Formula  Symmetry  System  Theory  Remark  Result  observed
Fr6Se2IBr  P-6m2  -  HSE12  -  computed Eg 2.40 eV  -
TiGaSi  Cmcm  under biaxial strain of +1.2% in the (001) plane  SevenNet-0 (machine-learned potential)  -  average volume per atom 15.3 Å³ per atom  -
Hf3Ru2Pd  P4/mmm  -  r2SCAN+rVV10  doubtful: it includes the strain energy of another functional's geometry  formation energy per atom -0.79 eV/atom  -
K2PtS2  Cmc21  under an applied pressure of 2 GPa  PBEsol  -  average volume per atom 23.2 Å³ per atom  K2PtS2 (Immm) at ambient pressure: volume = 23.82 Å³/atom (diffraction)
Ta2NbSi  Ama2  -  TM  -  formation energy per atom -0.38 eV/atom  -
D019 Fe3Ga  P63/mmc  -0.8% strain applied along the [0001] axis  PBEsol  -  lowest q = 0 optical phonon frequency ν_opt (minus sign if imaginary) 138.4 cm^-1  -
InGa5As6  P31m  -  PBEsol  -  average volume per atom 23.5 Å³ per atom  -
TiNb2C2  R-3m  -  BEEF-vdW  -  formation energy per atom -0.70 eV/atom  -
Sr2Zn4GaSnGe2  Amm2  -  PBEsol  -  lowest q = 0 optical phonon frequency ν_opt (minus sign if imaginary) 24.88 cm^-1  -
MgSbO2F  P21/m  +2% strain applied along the [001] axis  LDA  -  computed smallest direct gap 3.653 eV  -
ZnIn2S2Se2  C2  -  PBEsol  -  bulk elastic modulus 35 GPa  -
Cs3K2AgSb2  R-3m  under biaxial strain of -4.5% in the (0001) plane  r2SCAN  -  average volume per atom 38.8 Å³ per atom  -
TiCuB  Cmcm  under biaxial strain of -0.75% in the (001) plane  r2SCAN  -  cell length a 3.228 Å; b 13.14 Å; c-axis length 3.020 Å; density 6.338 g cm⁻³; average nearest-neighbor distance 2.107 Å; shortest B–X distance (X in the first shell) 1.756 Å  -
W2SO5  P4mm  -  HSE06  -  computed smallest direct gap 1.830 eV  -
W3Ru  Immm  -  PET-OMat-S (machine-learned potential)  -  average volume per atom 15.7 Å³ per atom  -
PtNiS4  P2/m  -  rVV10  -  near-Fermi-level density of states (DOS, window half-width ≈ 0.2 eV) 0.350 states/eV per atom; Hill shear modulus 32.00 GPa; Hill Young's modulus EH 80.61 GPa; ν_VRH 0.259  -